Calculations on YAB (YAl3B4O12) with RPBE yield a single-crystal elastic constant C33 of 238 GPa, a single-crystal elastic constant C44 of 62.8 GPa and a single-crystal elastic constant C66 of 93.0 GPa. Experimentally, YAl3B4O12 (R32) has a C33 of 270.9 GPa (295 K, ultrasonic pulse-echo) and a C44 of 74.9 GPa (295 K, ultrasonic pulse-echo).
Calculations on spinel Fe2ZnO4 (Fd-3m) with rev-vdW-DF2 (remark: without LO-TO splitting) yield a highest phonon wavenumber at q = 0 (without LO–TO splitting) of 686 1/cm. When it is measured, the highest zone-centre phonon is 647 cm⁻¹ (spinel, 300 K, Raman spectroscopy).
Calculations on AuEuSb (P6_3/mmc) with HSEsol yield an a of 4.656 Å and a lattice constant c of 8.447 Å. In experiments on AuEuSb (P63/mmc), a = 4.669, c = 8.486 Å (Ni2In type, powder, X-ray diffraction).
With vdW-DF3-opt2, we obtain for IrNb3 (Pm-3n) a net magnetic moment μ of 0.00 μB/atom.
With PBE, we obtain for Sc5Ge3 (P63/mcm) an enthalpy of formation of -0.85 eV per atom.
Calculations on ScGdS3 (Pnma) with r2SCAN+D3 yield an average volume per atom of 21.2 Å³ per atom. When ScGdS3 (Pnma) is measured, the volume is 21.24 Å³/atom (diffraction).
Calculations on Heusler MnRu2Ge with PBE yield an a of 6.001 Å. In the lab, MnRu2Ge (Fm-3m) shows a = 5.985 Å (L21, 298 K).
With HSE06, we obtain for Al2Os (I4/mmm) an enthalpy of formation of -0.72 eV per atom.
Calculations on CrCl2 (Pnnm) with RPBE (remark: it relaxed far from the starting structure) yield a calculated lowest direct bandgap of 1.71 eV.
Calculations on B2 GaRh with revPBE yield an a of 3.052 Å. As measured, it has a = 3.01 Å (CsCl type).
Calculations on w-InN (single point on the r2SCAN geometry) with AFQMC yield a cohesive energy per atom of 3.84 eV per atom. In the lab, it shows a cohesive energy of 3.86 eV per atom (heats of formation).
With r2SCANh, we obtain for InF3 (R-3c) an enthalpy of formation of -2.84 eV per atom. Measurements on InF3 (R-3c) find a formation enthalpy of -1189 kJ/mol.
Calculations on Cr3B4 (Immm) (single point on the r2SCAN geometry) with RPA yield an enthalpy of formation of -0.41 eV per atom. As measured, Cr3B4 (Immm) has a formation enthalpy of -281.2 kJ/mol (orthorhombic, 298 K).
With r2SCAN, we obtain for FeCuSe2 (P-42m) an average volume per atom of 21.4 Å³ per atom. When FeCuSe2 (P-42c) is measured, the volume is 21.12 Å³/atom (diffraction).
Calculations on BN (F-43m) (on the r2SCAN structure) with HSE06 (remark: on the structure from r²SCAN, of the electrons alone, at long wavelengths) yield a refractive index n of 2.10 and a birefringence of 0.000. When BN (F-43m) is measured, the refractive index is 2.117 (cubic (zincblende), at 589 nm, 300 K). When BN (hexagonal layered (hBN), P63/mmc) is measured, the size of the birefringence is 0.9 (single crystal, at 250 nm, optically negative, imaging spectroscopic ellipsometry).
With RPBE, we obtain for apatite Ca5P3O12F a single-crystal elastic constant C33 of 142 GPa, a single-crystal elastic constant C44 of 33.3 GPa and a single-crystal elastic constant C66 of 40.0 GPa. In experiments on Ca5P3O12F (P63/m), the C33 is 177 GPa (fluorapatite, 298 K), the C44 is 44.3 GPa (apatite) and the C66 is 49.5 GPa (fluorapatite, single crystal, 298 K, natural crystal, ultrasonic pulse superposition).
With PBEsol, we obtain for MnBr2 (P-3m1) an a of 3.784 Å and a lattice constant c of 6.509 Å. In the lab, it shows a = 3.868 Å (CdI2 type).
Calculations on orthorhombic FeLuO3 with r2SCAN yield a m_spin(Fe) of 3.80 μB. In experiments on FeLuO3 (P63cm), the ordered moment is 2.84 μB (for Fe, 6 K, neutron diffraction).
With LDA, we obtain for D024 TiPd3 (P63/mmc) an a of 5.421 Å and a lattice constant c of 8.849 Å. Experiment gives it a = 5.49 Å (hP16).
With HISS, we obtain for empressite (AgTe) (after r2SCAN+rVV10 structural relaxation) a calculated lowest direct bandgap of 1.09 eV. Experimentally, it has a band gap of 0.73 eV (orthorhombic).
Calculations on Y3Fe5O12 (Ia-3d) with PBE yield a single-crystal elastic constant C33 of 232 GPa, a single-crystal elastic constant C44 of 66.2 GPa and a single-crystal elastic constant C66 of 66.2 GPa. When Y3Fe5O12 (Ia-3d) is measured, the C44 is 76.4 GPa (298 K).
Calculations on LiH (Fm-3m) with HSE06 yield an ε(0) of 13.8. In experiments on it, the static permittivity is 12.9 (table mostly at 300 K).
With PBEsol, we obtain for monoclinic Sn5Cu6 a modulus of elasticity in shear (isotropic) of 41.8 GPa, a polycrystalline Young's modulus E of 110 GPa, a ν_iso of 0.311, a single-crystal elastic constant C11 of 163 GPa, a single-crystal elastic constant C12 of 68.0 GPa and a single-crystal elastic constant C13 of 63.6 GPa. Measurements on it find a shear modulus of 32.68 GPa (293 K, from Young's modulus and Poisson's ratio measured in compression), a Young's modulus of 112.3 GPa (nanoindentation) and a Poisson's ratio of 0.31 (ultrasonic pulse-echo).
Calculations on CuSe3Br (Pmna) with PBEsol yield an a of 14.227 Å, a unit-cell parameter b of 4.617 Å and a lattice constant c of 7.504 Å. In experiments on it, a = 14.363, b = 4.488, c = 7.696 Å (diffraction, on the paper's own axes).